Computed values

## hexagonal CdHOBr [P63mc], +1.5% biaxial strain in the (0001) plane
AM05 results
calculated direct band gap: 1.604 eV

## BaSe3 [P-421m], at 0.5 GPa
ωB97X results
calculated direct band gap: 6.729 eV
lab value: BaSe3 (P-421m) at ambient pressure: smallest direct gap 1.7 eV (powder, optical absorption edge)

## monoclinic AlBN2 [Pm]
rev-vdW-DF2 results
calculated direct band gap: 3.022 eV

## rhombohedral ZrS2 [R-3m], +1% biaxial strain in the (0001) plane
GW (G0W0 from r2SCAN) results
calculated direct band gap: 2.504 eV

## ClF [P21/c]
B1WC results
calculated direct band gap: 3.671 eV

## triclinic BaBSe3 [P1], on the lattice of BaBS3
AM05 results
calculated direct band gap: 1.150 eV

## monoclinic SrGeNb2O8 [C2/m], -2% biaxial strain in the (001) plane
SOGGA11-X results
calculated direct band gap: 8.142 eV

## orthorhombic Al2STe2 [Imm2], on the lattice of Ga2STe2
r2SCAN+D3(BJ) results
calculated direct band gap: 2.909 eV

## tetragonal CdAs2 [I4122], +0.8% uniaxial strain along [001]
PBEsol results
calculated direct band gap: 0.789 eV

## orthorhombic K4SiGeP4 [I222]
PBEsol results
calculated direct band gap: 1.398 eV

## SnPS3 [R-3]
GW (G0W0 from PBE) results
calculated direct band gap: 2.513 eV

## tetragonal GaBa2O3Cl [P4/nmm], on the lattice of Ba2ScO3Cl
evGW0@r2SCAN results
calculated direct band gap: 3.496 eV

## W3MoS8 [P-6m2]
MN12-SX results
calculated direct band gap: 1.824 eV
lab value: Mo0.25W0.75S2 (alloy, P63/mmc): band gap 2.27 eV (1 layer, 300 K, scanning tunnelling spectroscopy)

## monoclinic AuAsO2 [P21/m]
HSE06 results
calculated direct band gap: 2.756 eV

## monoclinic Al4GaInP2As4 [Cm]
HSE06 results
calculated direct band gap: 2.399 eV
mh* (harmonic average over directions): 0.249 m₀

## tetragonal Ag2GeMoN4 [I-4]
HSE06 results
calculated direct band gap: 1.900 eV

## tetragonal SnAu2MgTe4 [I-4]
HISS+SOC results
calculated direct band gap: 0.445 eV
mh* (harmonic average over directions): 0.114 m₀

## triclinic SO2 [P1], at 0.5 GPa
HSE06+D3 results
calculated direct band gap: 4.879 eV

## La3YS8 [P1]
HSE06 results
calculated direct band gap: 2.946 eV

## tetragonal HgK2Se2 [I4/mmm]
HSE06 results
calculated direct band gap: 2.661 eV

## trigonal Sc2O2S [P-3m1], -3% uniaxial strain along [0001]
GW (G0W0 from PBEsol) results
calculated direct band gap: 4.359 eV

## BeO [P42/mnm], -1.2% biaxial strain in the (001) plane
HSE06 results
calculated direct band gap: 9.294 eV
lab value: unstrained BeO (wurtzite, P63mc): band gap 10.6 eV

## rhombohedral Na3PS3 [R3m]
HSE06 results
calculated direct band gap: 3.702 eV

## orthorhombic SnSe [Pnma], +1.6% uniaxial strain along [100], other dimensions held
PBEsol0 results
calculated direct band gap: 1.974 eV
lab value: unstrained SnSe (orthorhombic (GeS-type, Pnma)): smallest direct gap 1.07 eV (single crystal, 20 K, photoreflectance)

## cubic RhAsSe [P213], +1.5% biaxial strain in the (111) plane
HSE06 results
calculated direct band gap: 1.892 eV

## trigonal YLa3S6 [P3m1], -0.5% biaxial strain in the (11-20) plane
HSE06 results
calculated direct band gap: 3.083 eV

## hexagonal AuScO2 [P63/mmc], -0.5% biaxial strain in the (0001) plane
PBEsol results
calculated direct band gap: 1.908 eV

## Ga5P2As2Sb [R3m]
LAK results
calculated direct band gap: 0.432 eV

## monoclinic Ge3S5Se [Cm]
HSE06+D3(BJ) results
calculated direct band gap: 1.019 eV
mh* (harmonic average over directions): 0.452 m₀

## trigonal InAl2P3 [P3m1]
PBEsol results
calculated direct band gap: 1.831 eV

## rhombohedral Al2GaBAs4 [R3m], on the lattice of GaAl2BP4
r²SCAN results
calculated direct band gap: 0.831 eV

## orthorhombic SrO2 [Cmcm], -3% uniaxial strain along [100], other dimensions held
r²SCAN results
calculated direct band gap: 3.428 eV